{"formula": "ordered In0.5Ga0.5N", "sg": "P3m1", "xc": "LDA", "computed smallest direct gap [eV]": 0.481, "experiment": "In0.5Ga0.5N (alloy, wurtzite, P63mc): band gap 1.75 eV (film, 295 K, optical absorption)"}
{"formula": "ordered W0.5Mo0.5Te2", "sg": "P-6m2", "xc": "HSE06@PBE", "computed smallest direct gap [eV]": 1.464}
{"formula": "HfO2", "sg": "P42/nmc", "case": "at 8 GPa", "xc": "HSE06@PBE", "computed smallest direct gap [eV]": 6.612, "experiment": "HfO2 (phase not stated) at ambient pressure: smallest direct gap 5.9 eV"}
{"formula": "moganite (SiO2)", "sg": "C2/c", "case": "uniaxial strain ε = +1% along [001]", "xc": "PBEsol", "computed smallest direct gap [eV]": 5.856, "experiment": "unstrained SiO2 (P42/mnm): optical gap 8.75 eV (single crystal, 290 K, optical absorption threshold)"}
{"formula": "Cs2Ge2Cl3Br3", "sg": "P-4m2", "case": "at 1 GPa", "xc": "PBE", "computed smallest direct gap [eV]": 0.705}
{"formula": "Ca3SiS", "sg": "P3m1", "xc": "GW (G₀W₀@PBE)", "computed smallest direct gap [eV]": 1.675}
{"formula": "Mg2TiO4", "sg": "Fd-3m", "case": "constrained to the Mg2SiO4 lattice", "xc": "HSE06", "computed smallest direct gap [eV]": 6.677}
{"formula": "Sr3HfTiO7", "sg": "I4mm", "case": "uniaxial strain ε = +0.75% along [001]", "xc": "PBE", "computed smallest direct gap [eV]": 2.181}